Within PBEsol+DMFT, cubic Hf$_{15}$Ru (space group Pm-3m) is found to have a largest long-lived d-shell local moment in the paramagnetic state of 0.086 μ_B, a largest unscreened (instantaneous) d-shell local moment of 1.478 μ_B and a mass enhancement m*/m of 1.002.
trigonal TiVS$_2$ (space group P312) was studied in SCAN (remark: doubtful: it includes the strain energy of another functional's geometry), where its formation energy equals -1.3 eV atom⁻¹.
monoclinic Hf$_2$TiSiO$_8$ (space group P2/m) was studied in DFT-r2SCAN, where its direction-averaged hole mass m$_h$ (harmonic mean) equals 1.865 m_0.
Within DFT-PBEsol, tetragonal Pd$_9$NiAg$_2$ (space group P4/mmm) (at the lattice parameters of Pd$_9$NiIn$_2$) is found to have a near-Fermi-level density of states (DOS, window half-width ≈ 0.4 eV) of 1.297 states/eV per atom, a spin polarisation in the vicinity of the Fermi level of -21.44 % and a largest on-site spin moment of 0.841 μ_B.
orthorhombic Cu$_2$InBi (space group Pmm2) was studied in PET-OMat-S (machine-learned potential), where its average volume per atom equals 21 Å³ per atom.
Within r²SCAN+D3(BJ), triclinic C$_{12}$H$_{12}$N$_2$O$_2$ (space group P-1) (under 3 GPa pressure) is found to have a calculated direct gap E$_g$,dir of 1.290 eV.
Within HISS, tetragonal MnPtCu$_2$ (space group P4/mmm) is found to have a near-Fermi-level density of states (DOS, window half-width ≈ 0.2 eV) of 0.153 states/eV per atom, a spin polarisation in the vicinity of the Fermi level of -1.98 % and a largest on-site spin moment of 4.426 μ_B.
Within DFT-PBEsol, tetragonal BaAu$_3$Si (space group P4/nmm) is found to have an elastic tensor component C$_{33}$ of 125.5 GPa, an elastic tensor component C$_{44}$ of 34.21 GPa, a Hill-averaged Poisson ratio of 0.373, a polycrystalline longitudinal sound velocity of 3.201 km s⁻¹, a transverse sound velocity v$_t$ of the polycrystalline aggregate of 1.439 km s⁻¹ and an elastic-constant Debye temperature T$_D$ of 172.4 K.
monoclinic Fe$_2$Pt$_3$Ni$_2$ (space group Cm) was studied in optPBE-vdW (remark: doubtful: it includes the strain energy of another functional's geometry), where its formation energy equals -0.1 eV atom⁻¹.
Within DFT-PBEsol, tetragonal SiGe (space group I-4m2) is found to have a near-Fermi-level density of states (DOS, window half-width ≈ 0.2 eV) of 0.360 states/eV per atom and a Fermi-surface average of v$_F$ of 13.14 10⁵ m/s.
monoclinic Ag$_2$CdSiS$_2$Se$_2$ (space group C2) (+0.8% biaxial strain parallel to (001)) was studied in DFT-PBEsol, where its m$_e$* equals 0.12 m_0.
Within DFT-r2SCAN, monoclinic MgSbTe$_2$Br (space group C2/m) is found to have a transverse sound velocity v$_t$ of the polycrystalline aggregate of 1.716 km s⁻¹ and an elastic-constant Debye temperature T$_D$ of 177.9 K.
trigonal In$_4$Ga$_2$Te$_3$Se$_3$ (space group P3m1) (biaxially strained by +2.4% in the (0001) plane, cell otherwise fixed) was studied in r²SCAN+D3(BJ), where its elastic strain energy equals 9.277 meV/atom and its mean in-plane stress (negative in compression) equals 1.971 GPa.
Within DFT-PBEsol, orthorhombic WGe$_2$ (space group Pnma) (remark: doubtful: two programs disagree under PBEsol) is found to have an extinction coefficient k at 589 nm of 1.283.
Within DFT-PBEsol, TiAlO3 (space group Pnma) is found to have a magnetic moment of 0.2 Bohr magnetons per atom.
rhombohedral TiZr$_3$S$_6$Se$_2$ (space group R-3m) was studied in DFT-HSE06, where its formation energy equals -1.6 eV atom⁻¹.
CeRu2As2 (space group I4/mmm, #139) (at the lattice parameters of CeRu2P2) was studied in DFT-PBEsol, where its average nearest-neighbor distance ⟨d$_{NN}$⟩ equals 2.503 Å and its average distance from the As site to its 5 nearest neighbors equals 2.360 Å.
Within r²SCAN+D3(BJ), C6H5FN2 (space group P-1) is found to have a formation energy of -0.2 eV atom⁻¹.
tetragonal Zr$_6$MnNi (space group I4/mmm) was studied in DFT-r2SCAN, where its formation energy equals 0.0 eV atom⁻¹.
orthorhombic Cr$_2$Co$_3$Ir$_3$ (space group Fmmm) was studied in DFT-r2SCAN (remark: doubtful), where its near-Fermi-level density of states (DOS, window half-width ≈ 0.2 eV) equals 0.775 states/eV per atom, its spin polarisation in the vicinity of the Fermi level equals -50.08 % and its largest on-site spin moment equals 2.878 μ_B.
rhombohedral Ba$_3$La$_4$O$_9$ (space group R3) was studied in GW (G0W0@PBEsol), where its calculated direct gap E$_g$,dir equals 4.302 eV.
Within PET-OMat-S (machine-learned potential), YLuBi2 (space group P4/mmm) (remark: without LO-TO splitting) is found to have a highest optical phonon frequency at Γ of 141 1/cm.
orthorhombic La$_2$Cu$_2$O$_5$ (space group Pbam) (biaxially strained by +2.4% in the (001) plane, cell otherwise fixed) was studied in DFT (LDA), where its near-Fermi-level density of states (DOS, window half-width ≈ 0.4 eV) equals 0.250 states/eV per atom.
tetragonal Mo$_3$Al$_4$ (space group I4/mmm) was studied in DFT-HSE06, where its near-Fermi-level density of states (DOS, window half-width ≈ 0.2 eV) equals 0.414 states/eV per atom.
orthorhombic Cu$_2$HgSiO$_4$ (space group Pmn2$_1$) was studied in DFT-HSE06, where its calculated band-gap energy equals 0.2 eV.
C6H14Cl4CoSb2 (space group P21/c) was studied in HSE06+D3, where its average volume per atom equals 13 Å³ per atom.
tetragonal CO$_2$ (space group P4$_2$/mnm) was studied in r²SCAN+D3(BJ), where its elastic tensor component C$_{33}$ equals 14.72 GPa, its elastic tensor component C$_{44}$ equals 8.46 GPa and its Hill-averaged Poisson ratio equals 0.282. In experiments on CO2 (Pa-3), the Poisson's ratio is 0.26 (80 K).
tetragonal Co$_2$Ag$_2$Ni (space group I4mm) was studied in DFT-PBEsol, where its near-Fermi-level density of states (DOS, window half-width ≈ 0.2 eV) equals 0.926 states/eV per atom, its spin polarisation in the vicinity of the Fermi level equals -63.89 % and its largest on-site spin moment equals 1.769 μ_B.
Within PBEsol+DMFT, cubic PrVO$_3$ (space group Pm-3m) is found to have a largest long-lived d-shell local moment in the paramagnetic state of 1.442 μ_B, a largest unscreened (instantaneous) d-shell local moment of 1.993 μ_B and a mass enhancement m*/m of 3.641.
Within PBEsol+D3(BJ), Sb2Ga2SSe5 (space group P-3m1) (+0.5% uniaxial strain along [11-20]) is found to have a near-Fermi-level density of states (DOS, window half-width ≈ 0.2 eV) of 0.178 states/eV per atom.
trigonal SiGe$_3$ (space group P3m1) (+1.5% biaxial strain parallel to (0001)) was studied in HSEsol, where its calculated direct gap E$_g$,dir equals 0.547 eV.
tetragonal TiOF$_2$ (space group P4/mmm) was studied in DFT-PBEsol, where its elastic tensor component C$_{44}$ equals 44.20 GPa, its Hill-averaged Poisson ratio equals 0.279, its polycrystalline longitudinal sound velocity equals 8.839 km s⁻¹, its transverse sound velocity v$_t$ of the polycrystalline aggregate equals 4.894 km s⁻¹ and its elastic-constant Debye temperature T$_D$ equals 674.3 K.